Sr2LuSbO6 (C2/m), lattice fixed to that of Sr2LuBiO6
functional: r2SCAN
remark: without LO-TO splitting
highest Γ-point phonon frequency: 707 1/cm

CaPbWO6 (P312)
functional: r2SCAN
remark: without LO-TO splitting
highest Γ-point phonon frequency: 768 1/cm

Rb2AuCuSe2 (C2/m), +1% [100] uniaxial strain
functional: PBEsol
remark: without LO-TO splitting
highest Γ-point phonon frequency: 314 1/cm

HfTi3Zn2 (P4mm)
functional: PET-OMat-S (machine-learned potential)
remark: without LO-TO splitting
highest Γ-point phonon frequency: 270 1/cm

ScYPt2 (P4/mmm)
functional: HSE06
remark: without LO-TO splitting
highest Γ-point phonon frequency: 256 1/cm

Ca2GeTe3 (P-3m1)
functional: r2SCAN
remark: without LO-TO splitting
highest Γ-point phonon frequency: 224 1/cm

LuAlO3 (R-3c), on the lattice of LaAlO3
functional: PBEsol
remark: without LO-TO splitting
highest Γ-point phonon frequency: 660 1/cm

AgSbSn (I4mm)
functional: PBEsol
remark: without LO-TO splitting
highest Γ-point phonon frequency: 109 1/cm

InAlBAs3 (Cm)
functional: r2SCAN
remark: without LO-TO splitting
highest Γ-point phonon frequency: 598 1/cm

Mg5Se2Te3 (I-4m2)
functional: r2SCAN
remark: without LO-TO splitting
highest Γ-point phonon frequency: 303 1/cm

TiMo2NbC4 (Pmm2)
functional: PBEsol
remark: without LO-TO splitting
highest Γ-point phonon frequency: 677 1/cm

Hf3Au6Zn2Ga (Immm)
functional: r2SCAN
remark: without LO-TO splitting
highest Γ-point phonon frequency: 151 1/cm

CaAuN (P4_2/mmc)
functional: PBEsol
remark: without LO-TO splitting
highest Γ-point phonon frequency: 785 1/cm

V3N (P6322), on the lattice of Co3N
functional: PBEsol
remark: without LO-TO splitting
highest Γ-point phonon frequency: 893 1/cm

BaHSBr (P6_3mc), lattice fixed to that of BaHSI
functional: r2SCAN+D3(BJ)-ATM
remark: without LO-TO splitting
highest Γ-point phonon frequency: 2695 1/cm

CaPtNiSi2 (I-4m2)
functional: PET-OMat-S (machine-learned potential)
remark: without LO-TO splitting
highest Γ-point phonon frequency: 385 1/cm

Ba2SrLa3Ca6 (I4mm)
functional: PBEsol
remark: without LO-TO splitting
highest Γ-point phonon frequency: 153 1/cm

SrCu2GeSi (I4mm)
functional: PET-OMat-S (machine-learned potential)
remark: without LO-TO splitting
highest Γ-point phonon frequency: 285 1/cm

delafossite CuGaO2, +1% isotropic strain within the (10-10) plane
functional: r2SCAN
remark: without LO-TO splitting
highest Γ-point phonon frequency: 705 1/cm
measured: unstrained CuGaO2 (rhombohedral delafossite, R-3m): highest zone-centre phonon = 729 cm⁻¹ (Raman spectroscopy)

CdMg3Se4 (Pmm2)
functional: PBEsol+D3(BJ)
remark: without LO-TO splitting
highest Γ-point phonon frequency: 316 1/cm

Al2B2P3Sb (R3m)
functional: PBEsol
remark: without LO-TO splitting
highest Γ-point phonon frequency: 742 1/cm

YPd (Cmcm), under uniaxial strain of +2.4% in the [010] direction, other dimensions fixed
functional: HSE03
remark: without LO-TO splitting
highest Γ-point phonon frequency: 153 1/cm

Hf3Nb5Ru4 (I4/mmm), under uniaxial strain of +2% in the [001] direction, other dimensions fixed
functional: r2SCAN
remark: without LO-TO splitting
highest Γ-point phonon frequency: 228 1/cm

HfAlC2 (P4/mmm)
functional: WC
remark: without LO-TO splitting
highest Γ-point phonon frequency: 652 1/cm

Pd3Zn (Pm-3m)
functional: PET-MAD-S 1.6 (machine-learned potential)
remark: without LO-TO splitting
highest Γ-point phonon frequency: 229 1/cm

Cu2HfP2 (P-3m1), pressurized to 8 GPa
functional: HSE06
remark: without LO-TO splitting
highest Γ-point phonon frequency: 380 1/cm

KAgSe (P63/mmc)
functional: PBEsol
remark: without LO-TO splitting
highest Γ-point phonon frequency: 158 1/cm

AgTaNbMo3 (Cmm2)
functional: PBEsol
remark: without LO-TO splitting
highest Γ-point phonon frequency: 240 1/cm

monoclinic VBiO4
functional: SevenNet-l3i5 (machine-learned potential)
remark: without LO-TO splitting
highest Γ-point phonon frequency: 776 1/cm
measured: highest zone-centre phonon = 825 cm⁻¹ (monoclinic, powder, Raman spectroscopy)

Ba3Al2MoO9 (P-3m1), pressurized to 6 GPa
functional: B3LYP+SOC
remark: without LO-TO splitting
highest Γ-point phonon frequency: 767 1/cm

Ta2WO8 (Cm)
functional: r2SCAN
remark: without LO-TO splitting
highest Γ-point phonon frequency: 998 1/cm

Ac2O3 (P-3m1), at 4 GPa
functional: HSE06
remark: without LO-TO splitting
highest Γ-point phonon frequency: 438 1/cm